Calculated properties

With MS-PBEl, we obtain for double perovskite Ba2EuNbO6 (space group I4/m) (remark: doubtful: the cells may be in different spin or electronic states, so their differences needn't come from the stated change) a DOS within ~0.4 eV of EF of 0.329 states/eV per atom.
Calculations on a (100)-oriented surface of Rb2PBr5 (space group I4mm) (thickness t = 7.7 Å) with mBEEF yield an ionization energy of 6.27 eV.
With PBEsol, we obtain for a (10-10)-oriented surface of MgAg3Zn3 (space group P6_3/m) (thickness t = 13.0 Å) a specific surface energy of 1.10 J/m^2.
With BEEF-vdW, we obtain for Ti3MoC3 (space group Cmcm) a DOS within ~0.4 eV of EF of 0.399 states/eV per atom.
Calculations on MgCd3S2Te2 (space group Cm) with HSE06 yield a calculated E_gap of 1.73 eV.
Calculations on a (001)-oriented surface of yttrium monoaluminate (space group Pnma) (thickness t = 7.7 Å) with PBEsol yield an E_vac − E_CBM of 2.80 eV.
With r2SCAN, we obtain for Sn3Cl8 (space group P2_1/c) a direction-averaged hole mass mh (harmonic mean) of 1.255 m0.
With r2SCAN+rVV10, we obtain for Zr3TeSe5 (space group Cm) a cell volume per atom of 26.8 A^3/atom.
With PBEsol, we obtain for P substituting for Sb in AgSbS2 (space group Pnma) (1 in 8) a calculated largest energy gap near the Fermi level of 1.184 eV and a calculated E_gap (HOMO-LUMO) of 1.184 eV. Measurements on undoped AgSbS2 (miargyrite, monoclinic, Cc) find a band gap of 1.72 eV (powder, diffuse reflectance spectroscopy).
Calculations on a neutral nickel antisite on the platinum site (Ni_Pt) in CaNiPt3O8 (space group R-3m) (supercell of 26 atoms) with HSE06 yield an average outward breathing displacement of the defect's nearest neighbours of -0.103 Å and a largest displacement of a host atom of 0.111 Å.
Calculations on Ti3NiAgAl (space group I4/mmm) with EAM (force field) yield a cell volume per atom of 16.6 A^3/atom.
Calculations on Y2PdAuAl4 (space group Pm) with BEEF-vdW yield a DOS within ~0.4 eV of EF of 0.320 states/eV per atom.
With PET-MAD-S 1.6+D3(BJ) (machine-learned potential), we obtain for AlInGa4SeS5 (space group Cm) a cell volume per atom of 22.8 A^3/atom.
Calculations on the (110) surface of V5Cr4 (space group I4/mmm) (18.4 Å film) with HSEsol yield a calculated E_gap of 0.00 eV.
Calculations on a (001)-oriented surface of ScAgSe2 (space group P2_12_12_1) (thickness t = 19.6 Å) with LDA (remark: doubtful: it includes the strain energy of another functional's geometry) yield a specific surface energy of 0.60 J/m^2.
With PBEsol, we obtain for a neutral missing indium atom (v_In) in LaInAl (space group Pnma) (supercell of 24 atoms) a DOS within ~0.4 eV of EF of 0.727 states/eV per atom.
Calculations on a neutral Rh-on-Mg antisite in MgHfRh4Zn2 (space group P4/mmm) (32-atom cell, from the pure elements) with PET-OMat-S (machine-learned potential) yield a defect formation enthalpy ΔHf of 1.74 eV.
With LDA, we obtain for a (110)-oriented surface of ZrV2Ru3 (space group P4/mmm) (thickness t = 4.2 Å) a WF of 4.12 eV.
Calculations on a (110)-oriented surface of FeCo2Ni (space group P4mm) (thickness t = 3.5 Å) with PBEsol yield a DOS within ~0.2 eV of EF of 1.415 states/eV per atom, a spin polarization around the Fermi energy of -70.52 % and a highest spin moment of any atom of 2.906 Bohr magnetons.
With HSE06, we obtain for a (100)-oriented surface of CeFe2P2 (space group I4/mmm) (thickness t = 5.7 Å) a calculated E_gap of 0.00 eV.
Calculations on barium substituting for strontium (Ba_Sr) in strontium yttrate (space group Cmcm) (sublattice concentration 1/4) with HSE12s yield a calculated largest energy gap near the Fermi level of 4.881 eV and a calculated E_gap (HOMO-LUMO) of 4.881 eV. When undoped SrY2O4 (Pnma) is measured, the band gap is 6.1 eV (vacuum-ultraviolet reflectance).
With r2SCAN, we obtain for a neutral Ni vacancy in YNi4In (space group F-43m) (24-atom cell, from the pure elements) a defect formation enthalpy ΔHf of 1.46 eV.
Calculations on indium substituting for zinc (In_Zn) in YZnGe (space group P6_3/mmc) (25% In-doped) with r2SCAN yield a DOS within ~0.4 eV of EF of 0.303 states/eV per atom.
Calculations on Mn substituting for Co (6-fold site) in Sc3Co2In4 (space group P-6) (1 in 6) with PBEsol yield a DOS within ~0.4 eV of EF of 0.622 states/eV per atom, a spin polarization around the Fermi energy of -17.06 %, a net μ_spin per cell of 3.548 Bohr magnetons and a highest spin moment of any atom of 3.154 Bohr magnetons.